r²SCAN run on V6NiGa (space group Pm-3) finished: shear modulus = 92 GPa, Young's modulus = 239 GPa
r²SCAN run on W₃₁Cd (space group Fm3̄m) finished: shear modulus = 152 GPa, Young's modulus = 392 GPa
HSE06 run on Ba₇SrGe₈O₂₄ (space group P1) finished: volume = 17 Å³/atom
r²SCAN run on Ca₇AgNb₈F₄₈ (space group P1̄) finished: formation energy = -3.5 eV/atom
optB86b-vdW run on Zr₃Te₂ (space group I4/mmm) finished: barrier to sliding = 9.16 meV/Å², barrier to sliding, at the harder gap if there are two = 9.16 meV/Å²
r2SCAN+rVV10 run on Sc₄BiS₂ (space group Cmcm), (130)-oriented surface finished: surface energy = 0.9 J/m2
r²SCAN run on CrB-type HfAl finished: formation energy = -0.5 eV/atom [experimental value: formation enthalpy -79.79 kJ/mol (direct synthesis calorimetry)]
Slack's formula on r2SCAN+U's elastic constants run on Zn4Cr3Sb(P2O7)4 (space group P1) finished: lattice thermal conductivity at 300 K by Slack's formula = 1.4 W/(m K)
r²SCAN run on Y2MnSbO7 (space group C2/m) finished: calculated band gap = 0.5 eV
r²SCAN run on Ca3Pd2Ga9 (space group Immm) finished: density = 6.19 g/cm³, energy above competing phases = 2 meV/atom, cohesive energy = 3.46 eV/atom, states at Fermi level = 0.27 per eV per atom
r²SCAN run on Ho₂Au₂In (space group P4/mbm), (111)-oriented surface finished: work function = 3.5 eV
r2SCAN, harmonic run on Sr3Ga2O6 (space group I4/mmm) finished: lowest optical phonon at Γ (negative if imaginary) by r2SCAN = 86 cm⁻¹, highest phonon at Γ without the LO shift by r2SCAN = 652 cm⁻¹, lowest phonon among the waves that double the cell (negative if imaginary) by r2SCAN = 52 cm⁻¹, most imaginary phonon (negative, or 0 if there is none) by r2SCAN = 0 cm⁻¹, top of the phonon spectrum by r2SCAN = 696 cm⁻¹, mean phonon frequency by r2SCAN = 290 cm⁻¹
r²SCAN run on FeTi₄S₈ (space group C2/m) finished: shear modulus = 44 GPa, Young's modulus = 106 GPa
r²SCAN run on Ti₃Mo₃B₄ (space group Amm2) finished: formation energy = -0.7 eV/atom
r²SCAN run on Zr2Co3Ga (space group P63/mmc) finished: density = 8.08 g/cm³, energy above competing phases = 44 meV/atom, cohesive energy = 5.08 eV/atom, states at Fermi level = 0.49 per eV per atom
GW (G0W0@r2SCAN) run on Sb(N3)3 (space group P-1), start: r²SCAN finished: calculated band gap = 4.3 eV
r2SCAN0 run on TlMg₈Sc₁₅O₃₂ (space group R3̄m), treated as non-magnetic finished: calculated band gap = 6.2 eV
r²SCAN run on SmAuIn (space group P-62m) finished: formation energy = -0.9 eV/atom
LDA run on Zr₃GaO (space group Cmcm), (130)-oriented surface finished: work function = 4.0 eV
r2SCAN+U+rVV10 run on BaMnTeO₆ (space group P312) finished: bulk modulus = 107 GPa
r²SCAN run on Ta₅W₄ (space group I4/mmm) finished: bulk modulus = 246 GPa
the study of a molecule's splitting in DFT (RPBE, on a path from the gas that only a learned potential relaxed) run on AgMg3O4 (space group Pm-3m), (100) surface (remark: on the MgO side of (100)) finished: barrier to splitting gaseous H2O in RPBE = 0.00 eV
r²SCAN run on calcio-olivine (dicalcium silicate), interstitial Li atom finished: volume that one added Li atom takes up = 8.4 Å³
r²SCAN run on ordered ZnTe₀.₅Se₀.₅ (space group I4̄2d) finished: density = 5.49 g/cm³, energy above competing phases = 15 meV/atom, cohesive energy = 2.63 eV/atom
HSE06 run on CaCu₂SiSe₄ (space group Pmn2₁) finished: volume = 24 Å³/atom
HSE06 run on Na₃Mn₂SbO₆ (space group C2/m) finished: calculated band gap = 2.7 eV
r²SCAN run on Sc₅C₂Br₉ (space group P1̄) finished: formation energy = -1.6 eV/atom
the study of doping limits (r2SCAN+rVV10, against HSE06's band edges) run on Cu₂MoO₄ (space group C2/c) finished: p-type doping limit above the valence-band top = 0.43 eV, n-type doping limit below the conduction-band bottom = 0.46 eV
r²SCAN run on HfZr₂Ni₄Sb₄ (space group P4̄2m) finished: density = 8.14 g/cm³, energy above competing phases = 24 meV/atom, cohesive energy = 4.92 eV/atom
HSE06 run on AgCd₂GaS₄ (space group I4̄2m) finished: calculated least direct gap = 2.13 eV [experimental value: AgCd2GaS4 (orthorhombic, Pmn21): optical gap 2.15 eV (300 K)]
DD-r2SCANH with spin-orbit coupling run on Tl₂Cu₂ZrTe₄ (space group C222) finished: excess of the least direct gap over the band gap by DD-r2SCANH = 0.31 eV
HSEsol run on Ca₈Y₇Bi₈SbSe₃₂ (space group C2/m) finished: volume = 28 Å³/atom